With MACE-MPA-0 (machine-learned potential), we obtain for KNi2Hg9 [P6/mmm, #191] a shear modulus (VRH average) of 7.59 GPa, a VRH Young's modulus of 20.86 GPa, an elastic stiffness coefficient c11 of 42.90 GPa, an elastic stiffness coefficient c12 of 33.30 GPa, an elastic stiffness coefficient c13 of 17.98 GPa and an elastic stiffness coefficient c33 of 33.29 GPa. Calculations on YSc2InN4 [I-4m2, #119] with MACE-MPA-0 (machine-learned potential) yield a shear modulus (VRH average) of 123.7 GPa, a VRH Young's modulus of 302.5 GPa, an elastic stiffness coefficient c11 of 342.8 GPa, an elastic stiffness coefficient c12 of 100.5 GPa, an elastic stiffness coefficient c13 of 111.9 GPa and an elastic stiffness coefficient c33 of 305.4 GPa. With PBE, we obtain for rhombohedral BTO [R3m, #160] a shear modulus (VRH average) of 41.12 GPa, a VRH Young's modulus of 107.8 GPa, an elastic stiffness coefficient c11 of 222.4 GPa, an elastic stiffness coefficient c12 of 60.60 GPa and an elastic stiffness coefficient c13 of 23.99 GPa. Measurements on BaTiO3 (P4mm) find a Young's modulus of 110 GPa. Measurements on BaTiO3 (tetragonal, P4mm) find a shear modulus of 67 GPa (polycrystal, 293 K). With SevenNet-l3i5+D3(BJ) (machine-learned potential), we obtain for Ba2ZrPbO6 [P4/mmm, #123] a shear modulus (VRH average) of 76.28 GPa, a VRH Young's modulus of 191.8 GPa, a Poisson's ratio (Hill) of 0.257, a longitudinal sound speed in the polycrystalline material of 5.731 km/s, a polycrystalline transverse sound velocity of 3.275 km/s and an elastic-constant Debye temperature T_D of 433.4 K. Calculations on VMn2Hf [Fm-3m, #225] with MACE-MPA-0 (machine-learned potential) yield a shear modulus (VRH average) of 65.45 GPa, a VRH Young's modulus of 175.4 GPa, an elastic stiffness coefficient c11 of 312.8 GPa, an elastic stiffness coefficient c12 of 118.2 GPa, an elastic stiffness coefficient c44 of 49.93 GPa and a Poisson's ratio (Hill) of 0.340. With PBE, we obtain for Ba2Te3 [I41md, #109] a shear modulus (VRH average) of 9.15 GPa, a VRH Young's modulus of 24.39 GPa, an elastic stiffness coefficient c11 of 47.08 GPa, an elastic stiffness coefficient c12 of 3.57 GPa, an elastic stiffness coefficient c13 of 17.67 GPa and an elastic stiffness coefficient c33 of 50.99 GPa. Calculations on Ge11C [P3m1, #156] with MACE-MPA-0 (machine-learned potential) yield a shear modulus (VRH average) of 36.41 GPa, a VRH Young's modulus of 92.71 GPa, an elastic stiffness coefficient c11 of 126.4 GPa, an elastic stiffness coefficient c12 of 44.95 GPa, an elastic stiffness coefficient c13 of 35.33 GPa and an elastic stiffness coefficient c33 of 128.9 GPa. With r2SCAN, we obtain for zinc-blende cadmium selenide (with the lattice vectors of HgSe) a shear modulus (VRH average) of 15.89 GPa, a VRH Young's modulus of 42.74 GPa, an elastic stiffness coefficient c11 of 58.25 GPa, an elastic stiffness coefficient c12 of 39.91 GPa and an elastic stiffness coefficient c44 of 22.95 GPa. Experiment gives CdSe (F-43m) a Young's modulus of 53 GPa (film, on GaSb (211)B substrate, nanoindentation). Experiment gives unstrained CdSe (P63mc) a shear modulus of 15 GPa (polycrystal, 298 K). With SevenNet-l3i5 (machine-learned potential), we obtain for SnSiC2 [P63mc] a shear modulus (VRH average) of 90.72 GPa, a VRH Young's modulus of 227.6 GPa, an elastic stiffness coefficient c11 of 278.6 GPa, an elastic stiffness coefficient c12 of 113.3 GPa, an elastic stiffness coefficient c13 of 65.05 GPa and an elastic stiffness coefficient c33 of 345.8 GPa. With LDA, we obtain for In2GaAlSb4 [R3m, #160] a shear modulus (VRH average) of 25.97 GPa, a VRH Young's modulus of 66.46 GPa, an elastic stiffness coefficient c11 of 87.92 GPa, an elastic stiffness coefficient c12 of 33.79 GPa, an elastic stiffness coefficient c13 of 28.04 GPa and an elastic stiffness coefficient c33 of 96.77 GPa. With PET-MAD-S 1.6 (machine-learned potential), we obtain for TaNb3As2P2 [Pmm2] a shear modulus (VRH average) of 96.15 GPa, a VRH Young's modulus of 241.0 GPa, a Poisson's ratio (Hill) of 0.253, a longitudinal sound speed in the polycrystalline material of 5.909 km/s, a polycrystalline transverse sound velocity of 3.397 km/s and an elastic-constant Debye temperature T_D of 439.2 K. With r²SCAN+D3(BJ)-ATM, we obtain for epsilon-indium monoselenide a shear modulus (VRH average) of 14.50 GPa, a VRH Young's modulus of 36.61 GPa, an energy relative to the R3m phase of 0.14 meV/atom and a Poisson's ratio (Hill) of 0.262. Calculations on Cd6S5Se [P3m1, #156] with PET-MAD-S 1.6 (machine-learned potential) yield a shear modulus (VRH average) of 14.81 GPa, a VRH Young's modulus of 40.98 GPa, an elastic stiffness coefficient c11 of 80.27 GPa, an elastic stiffness coefficient c12 of 52.17 GPa, an elastic stiffness coefficient c13 of 43.59 GPa and an elastic stiffness coefficient c33 of 88.62 GPa. Calculations on Pd9In2Sn [P-3m1, #164] with PET-OMat-S (machine-learned potential) yield a shear modulus (VRH average) of 40.42 GPa, a VRH Young's modulus of 110.7 GPa, an elastic stiffness coefficient c11 of 211.9 GPa, an elastic stiffness coefficient c12 of 112.4 GPa, an elastic stiffness coefficient c13 of 98.59 GPa and an elastic stiffness coefficient c33 of 225.5 GPa. Calculations on TlNbC2 [P63mc, #186] with MACE-MPA-0+D3(BJ) (machine-learned potential) yield a shear modulus (VRH average) of 22.50 GPa, a VRH Young's modulus of 61.26 GPa, an elastic stiffness coefficient c11 of 122.4 GPa, an elastic stiffness coefficient c12 of 47.60 GPa, an elastic stiffness coefficient c13 of 46.23 GPa and an elastic stiffness coefficient c33 of 136.9 GPa. Calculations on ordered Sn0.3Ge0.1Si0.6 [R3m, #160] with GFN1-xTB (tight binding) yield a shear modulus (VRH average) of 28.46 GPa, a VRH Young's modulus of 75.02 GPa, an elastic stiffness coefficient c11 of 107.0 GPa, an elastic stiffness coefficient c12 of 48.89 GPa, an elastic stiffness coefficient c13 of 43.61 GPa and an elastic stiffness coefficient c33 of 135.0 GPa. Calculations on BaMg2Bi2 [P-3m1] (on the lattice of BaMg2Sb2) with MACE-MPA-0 (machine-learned potential) yield a shear modulus (VRH average) of 22.29 GPa, a VRH Young's modulus of 57.49 GPa, an elastic stiffness coefficient c11 of 75.36 GPa, an elastic stiffness coefficient c12 of 30.98 GPa, an elastic stiffness coefficient c13 of 33.21 GPa and an elastic stiffness coefficient c33 of 65.40 GPa. With MACE-MPA-0+D3(BJ) (machine-learned potential), we obtain for Sc2SiGeO7 [Cm, #8] a shear modulus (VRH average) of 58.99 GPa, a VRH Young's modulus of 156.2 GPa, a Poisson's ratio (Hill) of 0.324, a longitudinal sound speed in the polycrystalline material of 7.757 km/s, a polycrystalline transverse sound velocity of 3.958 km/s and an elastic-constant Debye temperature T_D of 574.6 K. Calculations on gallium antimonide [R-3m, #166] with PBE yield a shear modulus (VRH average) of 26.33 GPa, a VRH Young's modulus of 65.40 GPa, an elastic stiffness coefficient c11 of 78.08 GPa, an elastic stiffness coefficient c12 of 23.58 GPa, an elastic stiffness coefficient c13 of 21.78 GPa and an elastic stiffness coefficient c33 of 90.18 GPa. Experimentally, GaSb (F-43m) has a shear modulus of 34.2 GPa (isotropic average of measured elastic constants). Experimentally, GaSb (zincblende, F-43m) has a Young's modulus of 88 GPa (isotropic polycrystal average). Calculations on Hg3ZnS2Se2 [P3m1] with MACE-MPA-0 (machine-learned potential) yield a shear modulus (VRH average) of 12.86 GPa, a VRH Young's modulus of 35.13 GPa, an elastic stiffness coefficient c11 of 57.01 GPa, an elastic stiffness coefficient c12 of 36.44 GPa, an elastic stiffness coefficient c13 of 31.13 GPa and an elastic stiffness coefficient c33 of 85.67 GPa. With PET-OMat-S (machine-learned potential), we obtain for VGeO4 [I41md, #109] a shear modulus (VRH average) of 118.1 GPa, a VRH Young's modulus of 300.5 GPa, an elastic stiffness coefficient c11 of 447.1 GPa, an elastic stiffness coefficient c12 of 24.54 GPa, an elastic stiffness coefficient c13 of 156.8 GPa and an elastic stiffness coefficient c33 of 423.5 GPa. With GFN1-xTB (tight binding), we obtain for In4GaYN6 [Cm] a shear modulus (VRH average) of 19.60 GPa, a VRH Young's modulus of 53.09 GPa, a Poisson's ratio (Hill) of 0.354, a longitudinal sound speed in the polycrystalline material of 3.471 km/s, a polycrystalline transverse sound velocity of 1.650 km/s and an elastic-constant Debye temperature T_D of 232.1 K. Calculations on ScSb3Se2Te4 [R3m, #160] with PET-OMat-S+D3(BJ) (machine-learned potential) yield a shear modulus (VRH average) of 19.70 GPa, a VRH Young's modulus of 49.63 GPa and a Poisson's ratio (Hill) of 0.259. Calculations on pyrite-type SnO2 [Pa-3] with PBEsol yield a shear modulus (VRH average) of 105.4 GPa, a VRH Young's modulus of 271.1 GPa, an elastic stiffness coefficient c11 of 343.7 GPa, an elastic stiffness coefficient c12 of 145.5 GPa, an elastic stiffness coefficient c44 of 109.8 GPa and a Poisson's ratio (Hill) of 0.286. Experiment gives SnO2 (P42/mnm) a Young's modulus of 236 GPa (298 K) and a Poisson's ratio of 0.29 (single crystal, Voigt-Reuss-Hill average of ultrasonic elastic constants). Experiment gives SnO2 (rutile, P42/mnm) a shear modulus of 101.8 GPa.